Calculated properties

rhombohedral BiSbSeTe₂ (R3m) by PET-MAD-S 1.6+D3(BJ) (machine-learned potential) -> polycrystalline shear modulus in the Voigt-Reuss-Hill approximation 18.91 GPa, Hill-averaged Young's modulus 47.29 GPa, elastic modulus C11 68.13 GPa, elastic modulus C12 20.12 GPa, elastic modulus C13 19.21 GPa, elastic modulus C33 39.91 GPa
monoclinic HfTa₂C₃ (P2₁/m) by r²SCAN -> V/N 11.5 Å³/atom
tetragonal NbAs (I4₁md) by PET-OMat-S (machine-learned potential) -> bulk modulus B_0 161 GPa; vs experimental value: bulk modulus = 179.6 GPa (tetragonal, powder, 300 K, high-pressure XRD)
trigonal TaWSe₃Te (P3m1), +1% [11̄00] uniaxial strain by rev-vdW-DF2 -> a 3.450 Å, lattice parameter c 13.27 Å, crystal density 8.911 g/cc, ⟨d_NN⟩ 2.609 Å, shortest bond length from Se to its first coordination sphere 2.571 Å, maximum distance from Se to its first-shell neighbors 2.589 Å
Sn3Ge3N8 (P-6) by HSE06@PBE -> calculated minimum direct band gap 1.739 eV
hexagonal KCaCO₃F (P6̄m2), using the KSrCO₃F cell parameters by r²SCAN -> lowest zone-centre optic mode frequency (negative when imaginary) -41.26 cm⁻¹, relative permittivity ε_r (electronic contribution, averaged over directions) 2.230, isotropically averaged refractive index n(λ → ∞) 1.493, signed birefringence (n_ε − n_ω) -0.116
WC (P63mc) by SCAN (remark: doubtful: it includes the strain energy of another functional's geometry) -> E_f 0.54 eV/atom; vs experimental value: WC (P-6m2): formation enthalpy = -37.7 kJ/mol (298 K)
PbSe, sheet by GGA-PBE (remark: doubtful) -> ionization energy 6.39 eV
trigonal Mg₂CdZnO₄ (P3m1), (112̄0) in-plane biaxial strain of +1% by PET-OMat-S (machine-learned potential) -> energy relative to the unstrained structure 1.385 meV atom⁻¹, avg. in-plane stress (+ = tension) 1.687 GPa
cubic Ni (Fm3̄m) by r²SCAN -> elastic modulus C12 170.5 GPa, elastic modulus C44 144.7 GPa, max. atomic spin moment m_s 0.752 μ_B, Voigt-Reuss-Hill Poisson ratio ν_VRH 0.288, v_L (polycrystal) 6.197 km s⁻¹, aggregate shear-wave velocity V_S 3.379 km s⁻¹; vs experimental value: C12 = 147 GPa (cubic, single crystal, 298 K), C44 = 124.2 GPa (fcc), ordered moment = 0.6 μB (fcc, for Ni, 0 K, neutron diffraction), Poisson's ratio = 0.31 (fcc), longitudinal speed of sound = 5.63 km/s (293 K, isotropic solid), transverse speed of sound = 2960 m/s (from measured elastic properties)
Sc2AlN3 (Immm) by CHGNet 0.3.0+D3(BJ) (machine-learned potential) -> lowest zone-centre optic mode frequency (negative when imaginary) 188.1 cm⁻¹
TiO₂-II (Pbcn), +0.5% [001] uniaxial strain by vdW-DF-C09 (remark: without LO-TO splitting) -> maximum zone-center phonon frequency (no LO-TO splitting) 814 cm⁻¹; vs experimental value: unstrained TiO2 (rutile, P42/mnm): highest zone-centre phonon = 826 cm⁻¹ (Raman-active B2g mode)
KNaBi2Hf4O12 (Pmm2), +1% biaxial strain in the (100) plane, other dimensions held by GGA-PBEsol -> ⟨d_NN⟩ 2.111 Å, shortest bond length from O to its first coordination sphere 2.017 Å, maximum distance from O to its first-shell neighbors 2.175 Å
SnSb2O6 (R3), R3 order with 80% unlike pairs by PBEsol0 (remark: doubtful: it includes the strain energy of another functional's geometry) -> configurational energy relative to the ordered R3 structure containing 50% unlike pairs -0.018 meV atom⁻¹
trigonal GeBi₂Sb₂Te₇ (P3̄m1), (0001) in-plane biaxial strain of -1.2% by DFT-LDA -> energy relative to the unstrained structure 2.229 meV atom⁻¹, avg. in-plane stress (+ = tension) -0.959 GPa
CaF2 (Fm-3m) by GW (G0W0@PBE) -> calculated band gap 10.69 eV; vs experimental value: band gap = 12.0 eV (approximate value)